Formula & Space group & Theory & Cell volume per atom [Å³/atom] & lab value \\
\hline
Sc7Rh2Te2 & Imm2 & r²SCAN & 22 & - \\
K3SbSe4 & R3c & r²SCAN & 33 & volume = 31.74 Å³/atom (diffraction) \\
La2Ga2Se & R-3m & r²SCAN & 26 & - \\
Y2Ir6B & Fm-3m & r²SCAN & 15 & - \\
Tl2MgSiSe4 & I-42m & r²SCAN+rVV10 & 26 & - \\
Mg6Bi2PN & Fm-3m & r²SCAN & 20 & - \\
BaZrTeO6 & P-31c & r²SCAN & 16 & - \\
Ga2BiTe & P-3m1 & r²SCAN+rVV10 & 31 & - \\